compound & space group & case & functional & result & observed \\
\hline
A15 Cr$_{3}$Pt & - & (111)-plane biaxial strain: +2.25% & r²SCAN-L & volume 13 Å³/atom & unstrained Cr3Pt (Pm-3n): volume 13.03 Å³/atom (diffraction) \\
monoclinic ZnInGaSe$_{2}$Te$_{2}$ & C2 & - & LDA & hole eff. mass (directional harmonic avg.) 0.177 mₑ & - \\